Benchmark for beta′-Eu2Mo3O12

### Volume
| source | value | notes |
|---|---|---|
| r²SCAN+U | 17.36 Å³/atom | calculated |
| DFT-r2SCAN | 17.35 Å³/atom | calculated |
| expt. | 17.17 Å³/atom | 300 K, diffraction |